Computed values

compound, space group, theory, remark, result, measured
cubic MnGa4, #229, MS2, -, site-resolved spin magnetic moment of Mn 1.31 Bohr magnetons, "ordered moment = 0.8 μB (for Mn, at 1.5 K, by neutron powder diffraction, on a polycrystal)"
monoclinic BaTi5O11 (barium pentatitanate), #14, PBE0, -, ε_inf 4.87, -
wolframite indium tantalate, -, r2SCANh, -, elastic stiffness coefficient c33 325 GPa; elastic stiffness coefficient c44 82.3 GPa; elastic stiffness coefficient c66 78.3 GPa, -
tetragonal ZnBr2 (zinc dibromide), #142, "PET-OMATPES (a learned potential that was trained on r2SCAN), at its own relaxed structure and not DFT's", -, volume per atom 31.0 Å3/atom, volume = 29.42 Å³/atom (diffraction)
YGa, Cmcm, revPBE+D3, -, volume per atom 23.1 Å3/atom, volume = 23.79 Å³/atom (diffraction)
orthorhombic CsSCN (cesium thiocyanate), #62, r2SCAN+D4, -, formation energy from the elements -0.56 eV/atom, "formation enthalpy = -50 kcal/mol (298 K, thiocyanate)"
3C-SiC, F-43m, "PBEsol, Reuss's bound at 300 K, on the crystal relaxed again in that", -, bulk modulus 216 GPa, "bulk modulus = 218 GPa (3C, XRD)"
CdI2-type ferrous iodide, -, revPBE, it relaxed far from the starting structure, formation energy from the elements -0.11 eV/atom, "formation enthalpy = -113 kJ/mol, or -0.3904 eV/atom (298 K)"